* TbTiGe [I4/mmm]: r²SCAN mass per unit volume 7.28 g/cm3, formation energy with respect to competing phases -52 meV per atom, DOS at EF 0.45 per eV per atom
* Ni6Zn2B [Fm-3m]: GGA-PBEsol formation enthalpy -0.2 eV per atom
* MgZn3Se4 [P-43m], Si on Se's site: the study of a defect (r2SCAN, against HSE06's band edges) ΔEf of the defect at midgap under optimal growth conditions for its formation 2.81 eV
* Sc2V2C3 (001) [C2/m]: r2SCAN+rVV10 E_surf 2.3 J m-2
* Y2O3 [R-3]: an estimate of Ce³⁺'s light (PBEsol ΔSCF and a learned potential's force constants, scaled to measurement) est. Ce(III) 5d-to-4f transition energy in emission 2.39 eV
* Ba4CaPdSi8B4O28 [Fmm2]: PBE0 theoretical direct gap Eg^dir 5.07 eV, mass per unit volume 3.83 g/cm3, formation energy with respect to competing phases 7 meV per atom
* TiVC [I-42d]: r2SCAN, with the LDA for the positron perfect-crystal positron annihilation lifetime 133 ps
* zircon GdVO4 (100): RPBE H adsorption energy (RPBE) 0.50 eV
* TcAl2 [Immm]: r²SCAN net spin moment 0.2 μ_B/atom
* Mg4CuIn3 (110) [P4/mmm]: r²SCAN E_surf 0.7 J m-2
* LiCaAs [Pnma]: r2SCAN+rVV10 volume per atom 20 Å³ per atom
* AgCd2AlSe4 [I-42m]: r²SCAN formation enthalpy -0.8 eV per atom